Calculated properties

formula	space group	theory	V/N [Å³ per atom]	experiment
goethite (FeO(OH))	Pnma	r²SCAN+rVV10	9	volume 8.55 Å³/atom (298 K, diffraction)